With HSE12s, we obtain for Hg1 Mn3 Te4 (space group P1, No. 1) (-3% uniaxial strain parallel to [010]) a total magnetic moment per atom of 0.0 Bohr magnetons per atom.
With PET-OMAD-S (machine-learned potential), we obtain for C1 In1 Ti1 V1 (space group P-6m2, No. 187) an atomic volume of 14 Å³/atom.
With BEEF-vdW, we obtain for N1 O1 Sb1 (space group Cc, No. 9) ((001) biaxial strain, ε = +1%) an energy relative to the unstrained structure of 0.265 meV atom⁻¹ and an average in-plane stress (tensile positive) of 0.293 GPa.
Calculations on Ag2 La1 Mg1 (space group R-3m, No. 166) with HSE06 hybrid DFT (remark: without LO-TO splitting) yield a maximum zone-center phonon frequency (no LO-TO splitting) of 220 cm^-1.
With DFT (PBEsol), we obtain for H6 Rh1 Sc1 (space group R-3m, No. 166) a ΔE$_f$ of -0.3 eV per atom.
Calculations on Ca2 La1 O2 (space group R-3m, No. 166) with rVV10 yield a density of states N(E) averaged over approximately E$_F$ ± 0.2 eV of 0.454 states/eV per atom.
Calculations on B1 Ir1 Mg1 Ni2 (space group P4/mmm, No. 123) with HSEsol (remark: without LO-TO splitting) yield a maximum zone-center phonon frequency (no LO-TO splitting) of 747 cm^-1.
With PET-OMat-S (machine-learned potential), we obtain for Mn1 Ru1 W2 (space group Fm-3m, No. 225) a ΔE$_f$ of 0.2 eV per atom.
Calculations on Ba1 O3 W1 (space group Pm-3m, No. 221) with HSE06 hybrid DFT yield a density of states N(E) averaged over approximately E$_F$ ± 0.4 eV of 0.279 states/eV per atom.
Calculations on Au1 Ca1 Ir1 (space group Imma, No. 74) with HSE06 hybrid DFT yield a density of states N(E) averaged over approximately E$_F$ ± 0.2 eV of 0.556 states/eV per atom.
With DFT (PBEsol), we obtain for Ti2ZnGa (space group P4/mmm) a bulk modulus of 127 GPa.
Measurements on unstrained Mg1 Te4 Zn3 (alloy, F-43m) find a band gap of 2.4 eV (UV-vis-NIR transmittance). Calculations on Mg1 Te4 Zn3 (space group P-43m, No. 215) (+3% biaxial (110) strain at constant perpendicular cell length) with GW (G0W0@PBE) yield a computed energy band gap of 1.8 eV.
Calculations on As4 Cu1 Hf2 (space group P-4m2, No. 115) with MACE-MPA-0 (machine-learned potential) yield a frequency of the lowest Γ-point optical mode (negative values denote imaginary frequencies) of 67.34 cm^-1.
With Stillinger-Weber (force field), we obtain for Hg2 S1 Se2 Te1 Zn2 (space group Pmm2, No. 25) a bulk modulus of 64 GPa.
With DFT-LDA, we obtain for ScGaAlN3 (space group Imm2) a computed energy band gap of 1.6 eV.
Calculations on Al1 B2 N3 (space group I-4m2, No. 119) (at 12 gigapascals) with G0W0+BSE yield a binding energy of the first direct exciton of 0.306 eV and a refractive index n at 589 nm with electron-hole interaction of 2.119.
With OFR2, we obtain for Mg$_3$BN$_3$ (magnesium boronitride) (space group P4/mmm, No. 123) (remark: doubtful) a directionally averaged hole effective mass (harmonic mean) of 0.771 m0.
Calculations on Ge5 Si2 Sn1 (space group Cmm2, No. 35) with DFT-LDA yield an atomic volume of 22 Å³/atom.
With HSE06 hybrid DFT, we obtain for In5 P4 Sb1 (space group Cm, No. 8) (+1% uniaxial strain parallel to [100]) a computed direct band gap of 0.676 eV, an energy relative to the unstrained structure of 0.852 meV atom⁻¹ and a tension-positive uniaxial stress of 1.000 GPa.
With vdW-DF, we obtain for Cs3 K1 S2 (space group P-4m2, No. 115) a ΔE$_f$ of -1.4 eV per atom.
Calculations on Al2 Cd2 Se5 (space group P-3m1, No. 164) with r²SCAN+D3(BJ) yield a ΔE$_f$ of -0.8 eV per atom.
Calculations on RuTaO4 (space group I41md) with DFT (PBEsol) yield a total magnetic moment per atom of 0.1 Bohr magnetons per atom.
Calculations on Mg2SnSe4 (space group I-42m) with DFT (PBEsol) yield a directionally averaged hole effective mass (harmonic mean) of 0.530 m0, a Voigt–Reuss–Hill shear modulus of 10.77 GPa, a Hill Young's modulus E$_H$ of 28.17 GPa, a C$_{11}$ of 32.58 GPa and a C$_{12}$ of 15.02 GPa.
With r2SCAN meta-GGA, we obtain for Pb4 S1 Se4 Zn1 (space group R3m, No. 160) an atomic volume of 34 Å³/atom.
Calculations on Fr2MnI2Cl4 (space group I4/mmm) with LAK yield a maximum local spin moment of 3.407 Bohr magnetons.
With HISS, we obtain for Cd3HgSSe3 (space group Pm) an atomic volume of 28 Å³/atom.
With r2SCAN meta-GGA, we obtain for Ga1 In1 Ti4 (space group C2/m, No. 12) (remark: doubtful: it relaxed to a cell whose proportions differ from the given one's by over 8%) a bulk modulus of 121 GPa.
With rigid-ion Morse (force field), we obtain for Sr2CoO3 (space group Immm) (remark: doubtful: it relaxed to a cell whose proportions differ from the given one's by over 8%) a Voigt–Reuss–Hill shear modulus of 40.72 GPa, a Hill Young's modulus E$_H$ of 104.8 GPa, a polycrystalline Poisson's ratio ν (Hill average) of 0.287, a polycrystalline longitudinal elastic wave velocity v$_l$ of 5.137 km/s, an aggregate shear-wave velocity V$_S$ of 2.808 km/s and a Θ$_D$ (elastic) of 377.0 K.
Calculations on F1 O1 P1 (space group Pna2$_1$, No. 33) with HSE06+D3(BJ) yield a frequency of the lowest Γ-point optical mode (negative values denote imaginary frequencies) of 16.69 cm^-1.
With TASK, we obtain for Rb$_2$TeO$_4$ (rubidium tellurate) (space group I4/mmm, No. 139) a directionally averaged hole effective mass (harmonic mean) of 2.422 m0.
Calculations on Au1 Li1 Mo1 Se4 (space group I-4, No. 82) with MACE-MPA-0 (machine-learned potential) yield a ΔE$_f$ of -0.4 eV per atom.
With DFT (PBEsol), we obtain for TlGeI3 (space group R-3) (remark: without LO-TO splitting) a maximum zone-center phonon frequency (no LO-TO splitting) of 145 cm^-1.